CoAl2O4 (Fd-3m) was studied in LDA (remark: not the ground state), where its lowest optical phonon frequency at Γ (imaginary shown as negative) equals 198.3 cm⁻¹.

Within PBE, rhombohedral FeCo$_3$S$_8$ (R$\bar{3}$) (under biaxial strain of +2% in the (0001) plane, other dimensions fixed) is found to have a mean nearest-neighbour (NN) spacing of 2.225 Å, a minimum distance from S to its nearest neighbors of 2.125 Å and a longest S–X distance (X = first-shell neighbor) of 2.341 Å.

olivine lithium cobalt phosphate (+1.5% uniaxial strain parallel to [010]) was studied in PBE, where its magnetic moment equals 0.43 μ_B/atom. In the lab, unstrained LiCoPO4 (olivine, orthorhombic, Pnma) shows a saturation moment per atom of 0.5143 μB (along b, pulsed-field magnetization).

AgCu2In (P3m1) was studied in PW91 (remark: doubtful), where its density of states within about 0.4 eV of the Fermi energy equals 0.254 states/eV per atom.